First-principles data

In experiments on InSe (layered, R3m), the electron affinity is 4.45 eV (few layers).
Task: estimate the PBE+D3 result for a sheet of γ-InSe (R3m) (3 layers).
Answer: electron affinity 4.7 eV

Task: estimate the PBE+D3(BJ) result for a tetragonal LaCuSbO(100) slab (P4/nmm) (slab thickness = 8.2 Å).
Answer: electronic DOS in a window of about ±0.2 eV centered on the Fermi energy 0.381 states/eV per atom